At the r²SCAN+rVV10 level, ilmenite-type MgSnO3 (space group R-3, rhombohedral) shows a calculated band gap of 3.54 eV. When MgSnO3 (phase not stated) is measured, the optical gap is 3.38 eV (film, direct allowed, spray-deposited from 1:1 Mg:Sn solution, annealed at 500 C, Tauc plot).
According to rSCAN, TaIrRhIn (space group I-4m2, tetragonal) has a volume of 16.1 Å³/atom.
At the r2SCAN level, InAl2AsP2 (space group P3m1, trigonal) shows a volume of 23.0 Å³/atom.
At the LDA level, LiIrO2 (space group P-3m1, trigonal) (remark: doubtful) shows a hole mass (harmonic mean over directions) of 1.730 m_e.
According to r2SCAN, Ga2Al2As3Sb (space group Fmm2, orthorhombic) has a formation energy of -0.45 eV/atom.
At the PBEsol level, W4TiN5 (space group P-6m2, hexagonal) shows a formation energy of -0.64 eV/atom.
At the GFN1-xTB (tight binding) level, TiO (space group P-62m) (remark: without LO-TO splitting) shows a highest zone-center phonon frequency of 480 cm-1.
At the r2SCAN level, fluorite-type PtGa2 (space group Fm-3m) (+2% uniaxial strain along [001]) (remark: without LO-TO splitting) shows a highest zone-center phonon frequency of 170 cm-1.
According to HSE06, Cs2AcLaTeS3 (space group Pm, monoclinic) (at the lattice parameters of Cs2AcLaSeS3) has a calculated smallest direct gap of 2.613 eV.
At the PET-OMAD-S+D3(BJ) (machine-learned potential) level, half-Heusler TiIrSb (space group F-43m, cubic) shows a bulk modulus of 144 GPa.
According to HSE06, Ca2Rh2Zn (space group Immm) has a volume of 20.2 Å³/atom.
According to EAM (force field), Fe6Pt4NiPd (space group I4/mmm) has a volume of 12.7 Å³/atom.
At the r²SCAN+D3(BJ) level, 4H-SnS2 (at 4 GPa) shows a lattice constant a of 3.609 Å, a lattice constant c of 11.12 Å, a density of 4.839 g/cm³, a mean distance to the nearest neighbour of 2.544 Å, a shortest distance from S to its first shell of neighbours of 2.543 Å and a longest distance from S to its first shell of neighbours of 2.546 Å. Experiment gives SnS2 (4-layer polytype, P63mc) at ambient pressure a = 3.647, c = 11.811 Å. Experiment gives SnS2 (berndtite, P-3m1) at ambient pressure a density of 4.5 g/cm³ (synthetic).
According to PBEsol, InGa4PAs4 (space group R3m, rhombohedral) (+1.5% (0001) biaxial strain) has an energy relative to the unstrained cell of 4.684 meV/atom and a mean in-plane stress, positive in tension of 2.101 GPa.
According to r²SCAN+rVV10, Pt (space group Fm-3m) (+2% uniaxial strain along [111]) has a resistivity times mean free path, ρλ (in the basal plane) of 3.472 10⁻¹⁶ Ω m², a resistivity times mean free path, ρλ (along c) of 3.958 10⁻¹⁶ Ω m², an energy relative to the unstrained cell of 3.191 meV/atom and a uniaxial stress, positive in tension of 3.609 GPa.
According to PBEsol, Ge7Si3 (space group Imm2, orthorhombic) has a lowest optical phonon at the zone centre (negative if imaginary) of 64.15 cm⁻¹.
According to LDA, InGaAlVAs4 (space group Pm, monoclinic) has a calculated band gap of 0.00 eV.
At the r2SCAN level, Rb2ZnGeSe4 (space group I-42m, tetragonal) (-1% (100) biaxial strain) (remark: without LO-TO splitting) shows a highest zone-center phonon frequency of 285 cm-1.
According to HSE06, Ni2STe (space group P-4m2, tetragonal) (at the lattice parameters of Cu2STe) has a lowest optical phonon at the zone centre (negative if imaginary) of 47.57 cm⁻¹.
According to AM05, wurtzite MgTe (space group P63mc, hexagonal) (remark: without LO-TO splitting) has a highest zone-center phonon frequency of 257 cm-1.
At the optB88-vdW level, Nb3In (space group P4/mmm, tetragonal) shows a volume of 19.1 Å³/atom. Measurements on Nb3In (Pm-3n) find a volume of 18.64 Å³/atom (diffraction).
At the r2SCAN level, Cu5In (space group P2/m, monoclinic) shows a volume of 13.0 Å³/atom.
At the r²SCAN+SOC level, Mg3PdGa2Al3 (space group P-62m, hexagonal) shows a formation energy of -0.33 eV/atom.
According to r2SCAN, InGa5Al2As8 (space group R3m, rhombohedral) has a volume of 23.5 Å³/atom.